Calculated properties

## TiNbMoZn [P4mm], -2% uniaxial strain along [001]
N12 results
density of electronic states g(E) within roughly 0.2 eV on either side of the Fermi level: 0.830 states/eV per atom
average v_F: 2.897 10⁵ m/s
E_strained − E_unstrained: 3.451 meV per atom
uniaxial tensile stress (negative in compression): -3.249 GPa

## δ-Al3Ni2, strained +1.5% in shear between [0001] and [11-20]
r²SCAN+rVV10 results
density of electronic states g(E) within roughly 0.2 eV on either side of the Fermi level: 0.234 states/eV per atom
E_strained − E_unstrained: 0.943 meV per atom
shear stress component: 1.537 GPa

## ordered W2.5Mo0.5Si [P-4m2]
HSE12s+SOC results
density of electronic states g(E) within roughly 0.2 eV on either side of the Fermi level: 0.350 states/eV per atom

## Ti4TaCo3 [P4/mmm], ε_[110] = +1.6%, uniaxial
HSE06 results
density of electronic states g(E) within roughly 0.2 eV on either side of the Fermi level: 0.640 states/eV per atom
E_strained − E_unstrained: 2.157 meV per atom
uniaxial tensile stress (negative in compression): 3.195 GPa

## Sr4AgAs [P2/m]
optB88-vdW+U results
density of electronic states g(E) within roughly 0.2 eV on either side of the Fermi level: 0.656 states/eV per atom

## Ti6N [P-31m], (0001) plane strained biaxially by +0.5%
LDA results
density of electronic states g(E) within roughly 0.2 eV on either side of the Fermi level: 0.938 states/eV per atom

## Rh2PtInB [P4/mmm], with the lattice vectors of Rh2NiInB
r2SCAN results
remark: doubtful: the average over energy may be far from the value at the Fermi level itself, and can even change the other way
density of electronic states g(E) within roughly 0.2 eV on either side of the Fermi level: 0.183 states/eV per atom

## TaVIr2 [I-4m2]
rMS-RPBEl results
density of electronic states g(E) within roughly 0.2 eV on either side of the Fermi level: 0.757 states/eV per atom
average v_F: 3.567 10⁵ m/s

## Ba2ZrNbO6 [Fm-3m], at 6 gigapascals
TM results
density of electronic states g(E) within roughly 0.2 eV on either side of the Fermi level: 0.209 states/eV per atom

## PtNi3Ge2Si2 [Amm2]
HISS+SOC results
density of electronic states g(E) within roughly 0.2 eV on either side of the Fermi level: 0.201 states/eV per atom

## PbCrF6 [R-3m]
WC results
density of electronic states g(E) within roughly 0.2 eV on either side of the Fermi level: 0.735 states/eV per atom
electron spin polarization in an energy window around E_F: 100 %
maximum spin magnetic moment on a single atom: 1.878 μ_B

## ZrPd2Sn [P6_3/mmc]
r2SCAN results
density of electronic states g(E) within roughly 0.2 eV on either side of the Fermi level: 0.603 states/eV per atom

## VMoS2Se2 [P-6m2]
rVV10 results
density of electronic states g(E) within roughly 0.2 eV on either side of the Fermi level: 0.418 states/eV per atom
electron spin polarization in an energy window around E_F: -51.21 %
Hill shear modulus: 28.98 GPa
modulus of elasticity (Hill average): 72.85 GPa
second-order elastic constant C11: 164.9 GPa
second-order elastic constant C12: 43.36 GPa

## Zn3PdAg [C2/c], at 5 gigapascals
PBEsol results
density of electronic states g(E) within roughly 0.2 eV on either side of the Fermi level: 0.276 states/eV per atom

## ScTi5 [P-62m], with the lattice vectors of ScHf5
vdW-DF results
density of electronic states g(E) within roughly 0.2 eV on either side of the Fermi level: 1.601 states/eV per atom

## BaIrNiCu [R3m], (0001) plane strained biaxially by -0.8%
HSE06 results
density of electronic states g(E) within roughly 0.2 eV on either side of the Fermi level: 0.262 states/eV per atom
E_strained − E_unstrained: 2.535 meV per atom
average in-plane normal stress (+ tensile, − compressive): -2.412 GPa

## HfZrCN [Pmn21], on the lattice of HfMoCN
LDA results
density of electronic states g(E) within roughly 0.2 eV on either side of the Fermi level: 0.251 states/eV per atom

## VSnS2Se2 [P-3m1], -2% biaxial strain in the (0001) plane
optB86b-vdW+SOC results
density of electronic states g(E) within roughly 0.2 eV on either side of the Fermi level: 0.296 states/eV per atom
maximum spin magnetic moment on a single atom: 1.150 μ_B
maximum absolute m_orb over all atomic sites: 0.011 μ_B

## ordered Zr2CS0.5Se0.5 [P-6m2]
vdW-DF2 results
density of electronic states g(E) within roughly 0.2 eV on either side of the Fermi level: 0.243 states/eV per atom

## TiTaNi [Fmmm]
revTPSS results
density of electronic states g(E) within roughly 0.2 eV on either side of the Fermi level: 1.043 states/eV per atom

## Fe4Ga3 [I4/mmm]
r2SCAN results
density of electronic states g(E) within roughly 0.2 eV on either side of the Fermi level: 0.491 states/eV per atom
electron spin polarization in an energy window around E_F: -38.78 %
maximum spin magnetic moment on a single atom: 2.720 μ_B

## InAu2Bi [Pm], at 2 gigapascals
HSE06 results
remark: doubtful: it relaxed to a cell whose proportions differ from the given one's by over 8%
density of electronic states g(E) within roughly 0.2 eV on either side of the Fermi level: 0.344 states/eV per atom
average v_F: 9.763 10⁵ m/s

## FeB [Cmcm], +6.75% shear strain between [100] and [001]
BEEF-vdW results
density of electronic states g(E) within roughly 0.2 eV on either side of the Fermi level: 0.714 states/eV per atom
average v_F: 3.009 10⁵ m/s
electron spin polarization in an energy window around E_F: -45.70 %
maximum spin magnetic moment on a single atom: 1.600 μ_B
E_strained − E_unstrained: 23.80 meV per atom
shear stress component: 13.97 GPa
lab value: unstrained FeB (Pnma): ordered moment = 1.1 μB (for Fe, 4 K, magnetisation)

## lutetium monosilicide (LuSi) [Cmcm]
r2SCAN results
density of electronic states g(E) within roughly 0.2 eV on either side of the Fermi level: 0.416 states/eV per atom

## A15 trichromium silicide, (001) plane strained biaxially by -3.6%
PBEsol results
density of electronic states g(E) within roughly 0.2 eV on either side of the Fermi level: 0.618 states/eV per atom
E_strained − E_unstrained: 58.08 meV per atom
average in-plane normal stress (+ tensile, − compressive): -24.83 GPa

## MgScCu3Ag [R3m]
r2SCAN results
density of electronic states g(E) within roughly 0.2 eV on either side of the Fermi level: 0.508 states/eV per atom

## BaCrNiAs2 [I-4m2], at 8 gigapascals
PBEsol results
density of electronic states g(E) within roughly 0.2 eV on either side of the Fermi level: 0.528 states/eV per atom
electron spin polarization in an energy window around E_F: 25.52 %
maximum spin magnetic moment on a single atom: 1.828 μ_B

## AgCuNiSnTe4 [I-4]
PBEsol results
density of electronic states g(E) within roughly 0.2 eV on either side of the Fermi level: 0.633 states/eV per atom

## LaNi [R-3m]
PBEsol results
density of electronic states g(E) within roughly 0.2 eV on either side of the Fermi level: 1.189 states/eV per atom
average v_F: 2.512 10⁵ m/s

## B19 VPt [Pmma]
LDA results
density of electronic states g(E) within roughly 0.2 eV on either side of the Fermi level: 0.924 states/eV per atom
average v_F: 3.404 10⁵ m/s

## Co2TaSi3 [P-4m2]
LDA (VWN) results
density of electronic states g(E) within roughly 0.2 eV on either side of the Fermi level: 0.414 states/eV per atom

## Ti4WIr3 [I4/mmm]
r2SCAN results
density of electronic states g(E) within roughly 0.2 eV on either side of the Fermi level: 0.514 states/eV per atom